Calculated properties

RhPdIn2 in Pm-3m, No. 221 | mBEEF | calculated band gap: 0.0 eV
NiPt6In in P4/mmm, No. 123 | DFT (PBEsol) | volume: 15 Å³ per atom
Ca2MnO3 in Immm, No. 71, uniaxially strained by +1.2% along [010] | DFT (PBEsol) | electron effective mass: 1.32 electron masses
ZrNiGa in P-62m, No. 189 | DFT (r2SCAN) | calculated band gap: 0.0 eV
CoMn2TaO6 in P1 | DFT (PBEsol) | formation energy: -1.8 eV per atom
Ba2TaSnO6 in P4/mmm, No. 123 | SevenNet-l3i5 (machine-learned potential) | lowest optical phonon at the zone centre (negative if imaginary): 78.16 cm⁻¹
Ga5N2P2As in Imm2, No. 44, uniaxially strained by +1% along [010] | evGW@r2SCAN | calculated band gap: 1.6 eV
TaNb3As2P2 in Cm, No. 8, (001) biaxial strain, ε = +0.75% | PET-OMat-S+D3(BJ) (machine-learned potential) | volume: 17 Å³ per atom
K3Ba6Bi2SbO3 in C2/m, No. 12 | HLE16 | electron effective mass: 0.24 electron masses
Cu2CdGeTe4 in I-4, No. 82, (001) biaxial strain, ε = -3% | DFT (r2SCAN) | lattice constant a: 5.941 Å | lattice constant c: 12.70 Å | density: 6.096 g/cm³ | mean distance to the nearest neighbour: 2.594 Å | shortest distance from Te to its first shell of neighbours: 2.552 Å | longest distance from Te to its first shell of neighbours: 2.790 Å; vs experiment: unstrained Cu2CdGeTe4 (tetragonal, I-42m): density = 6.05 g/cm³
wurtzite aluminum arsenide in P63mc, No. 186, uniaxially strained by -1% along [0001] | PET-MAD-S 1.6 (machine-learned potential) | energy relative to the unstrained cell: 1.045 meV/atom | uniaxial stress, positive in tension: -1.417 GPa
TiGeO4 in I-4 | SevenNet-l3i5 (machine-learned potential) | formation energy: -2.3 eV per atom
α-uranium | hybrid DFT (HSE06) | calculated band gap: 0.0 eV; vs experiment: band gap = 0 eV (orthorhombic, a metal, no gap)
LiZrIrSn in F-43m, No. 216 | DFT (LDA) | bulk modulus: 161 GPa
Cd4BeS5 in I-4m2, No. 119 | PET-MAD-S 1.6+D3(BJ) (machine-learned potential) | volume: 22 Å³ per atom
ordered In0.6Ga0.4P in C2, No. 5 | DFT (PBEsol) | volume: 23 Å³ per atom
nickel digermanide in C2/m, No. 12, uniaxially strained by +1.5% along [100] | DFT (r2SCAN) | longest distance from Ni to its first shell of neighbours: 2.593 Å | mean transverse strain: -0.471 %
Sr4WSnO8 in P4/mmm, +4.5% uniaxial strain along [100] | DFT (r2SCAN) | lattice constant c: 12.63 Å | density: 6.225 g/cm³ | mean distance to the nearest neighbour: 2.141 Å | shortest distance from W to its first shell of neighbours: 1.983 Å | longest distance from W to its first shell of neighbours: 2.080 Å | mean transverse strain: -0.925 %
MgCoCuZn in Pmmm, No. 47 | optPBE-vdW | formation energy: 0.0 eV per atom
TlSbF6 in R-3 | DFT (r2SCAN) | volume: 16 Å³ per atom
HfZrIr2Co2Pb2 in P-4m2, No. 115 | PBEsol+SOC | density of states within about 0.2 eV of the Fermi level: 0.635 states/eV per atom | largest spin moment on one atom: 0.883 μB | largest orbital moment on one atom, in size: 0.044 μB
MgCd2SnO4 in Imm2, No. 44, under 10 GPa pressure | DFT (PBEsol) | density of states within about 0.2 eV of the Fermi level: 0.124 states/eV per atom
C40H24S2 in P-1, No. 2 | DFT (LDA) | calculated band gap: 0.8 eV; vs experiment: C40H24S2 (P-1): optical gap = 1.81 eV (film, UV-vis absorption onset)
BaTeBr6 in C2/m, No. 12 | DFT (PBEsol) | formation energy: -1.2 eV per atom
YAu4Ga in Cmmm, No. 65 | DFT (PBEsol) | bulk modulus: 132 GPa
AlB3As4 in R3m, +3% uniaxial strain along [1-100] | HSE12 | calculated band gap: 0.9 eV
BaZrF6 in Fm-3m, -2.25% biaxial strain in the (110) plane, other dimensions held | DFT (r2SCAN) | median energy of the optical transitions: 12.77 eV | energy relative to the unstrained cell: 9.816 meV/atom | mean in-plane stress, positive in tension: -2.551 GPa
UAu2 in P6/mmm, No. 191 | DFT (PBEsol) (remark: not the ground state) | lowest optical phonon at the zone centre (negative if imaginary): 68.37 cm⁻¹
1T-HfSe2 in P-3m1 | r2SCAN+D3(BJ) | volume: 25 Å³ per atom
Au2TiF6 in P-31m, No. 162 | PBEsol+U (remark: doubtful) | hole mass (harmonic mean over directions): 2.463 m_e
HfW3C2N2 in R-3m, No. 166 | DFT (r2SCAN) | formation energy: -0.2 eV per atom
Fr2CuCl5 in P4/mmm, No. 123, (001) biaxial strain, ε = +0.75% | DFT (r2SCAN) | volume: 35 Å³ per atom